Within DFT-r2SCAN, Ca4ThB10C10 in P4/m is found to have a calculated band-gap energy of 0.00 eV. Mg$_{12}$Be$_{12}$Al$_3$Si$_{22}$P$_{47}$ in P1, #1 was studied in DD-RSH-CAM, where its calculated band-gap energy equals 1.09 eV. TiMoGa6 in Cmcm was studied in DFT-r2SCAN, where its calculated band-gap energy equals 0.00 eV. Within DFT-HSE06, SrSi$_4$O$_9$ in P$\bar{6}$c2, #188 is found to have a calculated band-gap energy of 6.28 eV. RbSc$_{13}$Ti$_6$S$_{32}$ in P2/m, #10 was studied in r2SCAN+rVV10, where its calculated band-gap energy equals 1.13 eV. Within DFT-r2SCAN, HgAl$_4$ in P$\bar{3}$, #147 is found to have a calculated band-gap energy of 0.00 eV. Within DFT-HSE06, Rh$_5$CuIn$_6$ in Pmmn, #59 is found to have a calculated band-gap energy of 0.00 eV. Bi$_2$Be$_2$SiO$_7$ in P$\bar{4}$2$_1$m, #113 was studied in DFT-HSE06, where its calculated band-gap energy equals 3.37 eV. Within DFT-HSE06, Sr$_2$Ta$_2$O$_7$ in Cmc2$_1$, #36 is found to have a calculated band-gap energy of 4.49 eV. As measured, Sr2Ta2O7 (Cmcm) has a band gap of 4.5 eV. NaNi30Zn20InGe4 in C2/m was studied in DFT-r2SCAN, where its calculated band-gap energy equals 0.00 eV. Hf$_2$N$_2$Po in P4$_2$/nmc, #137 was studied in r2SCANh, where its calculated band-gap energy equals 1.39 eV. Within DFT-r2SCAN, Mn4FeGa in C2/m is found to have a calculated band-gap energy of 0.00 eV. Within DFT-r2SCAN, GeO2 in Cm is found to have a calculated band-gap energy of 1.90 eV. Measurements on GeO2 (rutile, P42/mnm) find a band gap of 4.68 eV (10 K, optical absorption). Within G0W0 with spin-orbit coupling, Ba$_3$In$_2$O$_6$ in I4/mmm, #139 is found to have a calculated band-gap energy of 2.52 eV. In experiments on it, the band gap is 2.8 eV (tetragonal, powder). Within r2SCANh, ZnAl$_{31}$As$_{31}$Po in R3m, #160 is found to have a calculated band-gap energy of 2.01 eV. Cr$_5$CoSi$_2$ in P$\bar{4}$m2, #115 was studied in DFT-r2SCAN, where its calculated band-gap energy equals 0.00 eV. Within G0W0 with spin-orbit coupling, Mg$_5$CdS$_6$ in C2/m, #12 is found to have a calculated band-gap energy of 3.74 eV. Within DD-RSH-CAM with spin-orbit coupling, Cs$_2$PdTe$_2$ in Immm, #71 is found to have a calculated band-gap energy of 1.56 eV. spinel ZnFe$_2$O$_4$ was studied in DFT-HSE06, where its calculated band-gap energy equals 2.42 eV. When it is measured, the band gap is 1.96 eV. Within GW (G₀W₀@r2SCAN), Ba$_2$RhNbO$_6$ in Fm$\bar{3}$m, #225 (start: r²SCAN) is found to have a calculated band-gap energy of 2.64 eV. Within DFT-HSE06, Bi3SeBr7 in P3m1 is found to have a calculated band-gap energy of 2.86 eV. Pr2OBr2 in P-4m2 was studied in DFT-HSE06 (remark: 4f levels left out), where its calculated band-gap energy equals 0.74 eV. CsLiZnAl$_2$Te$_5$ in P222$_1$, #17 was studied in HSE06+D3, where its calculated band-gap energy equals 2.07 eV. Within DFT-HSE06, Gd$_2$O$_3$ in Pbca, #61 is found to have a calculated band-gap energy of 5.21 eV. Measurements on Gd2O3 (Ia-3) find a band gap of 5.2 eV. AlSi$_2$C$_2$N in Pmn2$_1$, #31 was studied in GW (G₀W₀@r2SCAN), where its calculated band-gap energy equals 2.73 eV. Within DFT-r2SCAN, Sr$_2$Ru$_2$O$_9$ in P$\bar{1}$, #2 is found to have a calculated band-gap energy of 0.00 eV. Ag47InS24 in Amm2 was studied in r2SCANh, where its calculated band-gap energy equals 1.37 eV. Sb20S3F54 in P1 was studied in r2SCAN+rVV10, where its calculated band-gap energy equals 3.50 eV. Cs$_4$Sc$_{14}$S$_{21}$ in C2/m, #12 was studied in r2SCAN+rVV10, where its calculated band-gap energy equals 0.00 eV. Within an optimally tuned hybrid with spin-orbit coupling, RuOs$_3$P$_8$ in P2/m, #10 is found to have a calculated band-gap energy of 0.95 eV. Pd$_4$B in Pm$\bar{3}$m, #221 was studied in DFT-r2SCAN, where its calculated band-gap energy equals 0.00 eV. Within DFT-HSE06, Si8O17 in Cmm2 is found to have a calculated band-gap energy of 3.44 eV.